C15 LaCo2: theory against experiment

Lattice constant a: calculated: r2SCAN 7.333 Å | measured: 7.449 Å